Computed values

With PBE, we obtain for CsTlClF₂ (space group Imm2) a min. optical phonon freq. at Γ (imag. as negative) of -37.87 cm⁻¹.
With r2SCAN, we obtain for the Ni-Cu compound NiCu (space group P-6m2) a volume of 10.9 Å³/atom.
With SevenNet-0 (machine-learned potential), we obtain for KTiOSe (space group Pmm2) (remark: doubtful: it relaxed to a cell whose proportions differ from the given one's by over 8%) a volume of 24.4 Å³/atom.
Calculations on Ta₂Mo₂S₇Se (space group P3m1) ((0001) in-plane biaxial strain of -0.75%) with PBE+D3(BJ) yield a (0001) out-of-plane strain of 0.200 %.
Calculations on the K-Bi compound KBi₂ (space group Fd-3m) with PBEsol+D3(BJ) yield a calculated VBM–CBM gap of 0.00 eV. In experiments on it, the band gap is 0 eV (a metal, no gap).
Calculations on the lead germanide Pb₅Ge₁₁ (space group P3m1) with PET-OMat-S (machine-learned potential) (remark: without LO-TO splitting) yield a top zone-centre optical mode of 229 cm⁻¹.
With LDA, we obtain for a free-standing 2D crystal of Nb₄Te₃SSe₄ (uniaxial ε = +1.6% along the shortest lattice translation) (remark: doubtful) a vacuum work function of 5.18 eV.
With LDA (VWN), we obtain for the iron chloride FeCl₂ (space group Fm-3m) (remark: not the ground state; doubtful: the average over energy may be far from the value at the Fermi level itself, and can even change the other way) a near-Fermi-level density of states (DOS, window half-width ≈ 0.2 eV) of 1.732 states/eV per atom.